[PBEsol] Ca2VIr3 [P63/mmc], point defect Ti_V, 1 out of 6: ΔE_sub = -0.7 eV
[MGGAC] anticotunnite lithium oxide, point defect Cd_Li (3-fold site), 1 out of 32: computed largest energy gap near the Fermi level = 3.650 eV, computed gap between the highest occupied and lowest unoccupied levels = 0.449 eV; vs measured: undoped Li2O (Fm-3m): optical gap = 6.6 eV (optical absorption)
[LDA] In5Se6 [C2/m], point defect Cl_Se (site 2 of 2), with 5.56% chlorine: density of electronic states g(E) within roughly 0.4 eV on either side of the Fermi level = 0.249 states/eV per atom
[HISS] CaCoF4 [I41/a]: computed band gap = 7.0 eV
[HSE06] Rh7Al [Fm-3m], neutral point defect Va_Al, simulation box of 32 atoms: density of electronic states g(E) within roughly 0.4 eV on either side of the Fermi level = 0.714 states/eV per atom
[SG4] Zr6NbC7 [R-3m], point defect Hf_Zr (site 1 of 3), 1 out of 18: density of electronic states g(E) within roughly 0.4 eV on either side of the Fermi level = 0.218 states/eV per atom
[v2-sregTM] CaMnIrGe2 [I-4m2], (100) surface, 4.0 Å film: work function Φ = 3.6 eV
[PBEsol] Ni3Au2CuSn6 [P-31m]: density of electronic states g(E) within roughly 0.4 eV on either side of the Fermi level = 0.431 states/eV per atom
[r²SCAN] monoclinic silver carbonate, point defect Ge_C, 1 out of 6: lattice parameter a = 3.188 Å, lattice constant b = 9.890 Å, unit-cell parameter c = 4.901 Å, mean dopant-site bond length (CN = 3) = 1.727 Å, ΔV_atom/V_atom = 2.809 %
[PET-OMat-S (machine-learned potential)] ordered CoNiSi1.5Ge2.5 [Cm], neutral point defect Va_Si (site 3 of 3), 36-atom supercell, elemental reference states: defect formation enthalpy ΔHf = 1.3 eV
[rMGGAC] NiAu2CuSn2 [Immm], (100) facet, slab thickness = 7.9 Å: work function Φ = 4.6 eV
[HSE06] ZrTaSi [I4/mmm], (001) facet, slab thickness = 7.3 Å (remark: doubtful): density of electronic states g(E) within roughly 0.2 eV on either side of the Fermi level = 0.444 states/eV per atom
[PBEsol] V5GaB2 [I4/mcm], neutral point defect Va_V (14-fold site), 32-atom supercell, elemental reference states: defect formation enthalpy ΔHf = 3.4 eV
[HSE06+D3] HfS2 (hafnium disulfide) [R-3m]: lattice parameter a = 3.618 Å, unit-cell parameter c = 18.42 Å, crystal density = 5.790 g/cc, mean nearest-neighbor separation = 2.532 Å, average interlayer distance d = 6.139 Å; vs measured: HfS2 (P-3m1): density = 6.03 g/cm³
[SG4] La3TiSb5 [P63/mcm]: density of electronic states g(E) within roughly 0.4 eV on either side of the Fermi level = 0.407 states/eV per atom
[rev-vdW-DF2] RbSnCl3 (rubidium tin trichloride) [Amm2], (010) facet, slab thickness = 7.6 Å (remark: doubtful: the cells may differ in a second way, such as a distortion that only some of them made, so their differences needn't come from the stated change): CBM depth below vacuum = 2.9 eV
[HSE06] ordered BaCd0.5Zn0.5OS [P3m1], (11-20) facet, slab thickness = 4.1 Å: γ_surf = 0.4 J m-2
[r²SCAN] HfAs [Cmcm], (001) facet, slab thickness = 10.9 Å: computed band gap = 0.0 eV
[r²SCAN] UPO4Cl [Cmcm] (remark: doubtful): density of electronic states g(E) within roughly 0.4 eV on either side of the Fermi level = 0.253 states/eV per atom, spin polarization ratio near the Fermi energy = 99.99 %
[HISS] CsCl-type PdIn: density of electronic states g(E) within roughly 0.4 eV on either side of the Fermi level = 0.258 states/eV per atom
[HSE06] Pb7Se6Te [C2/m], (001) surface, 9.6 Å film: mean nearest-neighbor separation = 2.861 Å, slab thickness between the outermost nuclei = 8.074 Å, smallest interatomic separation = 2.814 Å
[r²SCAN+D4+SOC] BaAlSiF [P4/nmm], (100) facet, slab thickness = 8.4 Å: γ_surf = 0.8 J m-2
[TASK] SiC (silicon carbide), 2D sheet: CBM depth below vacuum = 1.7 eV
[r²SCAN] CsK2ScP2O8 [P-3m1]: computed largest energy gap near the Fermi level = 4.760 eV, computed gap between the highest occupied and lowest unoccupied levels = 4.760 eV
[BLYP] Ca2CoNiO2 [I-42m]: net magnetization = 0.2 μB/atom
[r²SCAN] AuGa [Pnma]: lattice parameter a = 6.087 Å, lattice constant b = 3.665 Å, unit-cell parameter c = 6.362 Å; vs measured: a = 6.267, b = 3.421, c = 6.397 Å (diffraction, on the paper's own axes)
[SOGGA] Ba6RhSb2 [P31m]: density of electronic states g(E) within roughly 0.4 eV on either side of the Fermi level = 0.845 states/eV per atom
[vdW-DF3-opt1] Hf2TiGe2 [P4/mbm], neutral point defect Va_Hf, 30-atom supercell, elemental reference states (remark: doubtful: it includes the strain energy of another functional's geometry): defect formation enthalpy ΔHf = 3.2 eV
[PBEsol] Hf5TiN6 [P-6m2], neutral point defect Va_Ti, simulation box of 48 atoms: density of electronic states g(E) within roughly 0.4 eV on either side of the Fermi level = 0.261 states/eV per atom
[LAK] KTaO3 [Pm-3m], Ga substituting for Ta, 1 in 8 (remark: doubtful: it includes the strain energy of another functional's geometry): ΔE_sub = 8.8 eV
[r²SCAN+SOC] VCo3 [Pm-3m]: density of electronic states g(E) within roughly 0.4 eV on either side of the Fermi level = 0.790 states/eV per atom
[PET-OMat-S (machine-learned potential)] SrIr6SiAs3 [P-6m2], neutral point defect Va_As, 33-atom supercell, elemental reference states: defect formation enthalpy ΔHf = 2.1 eV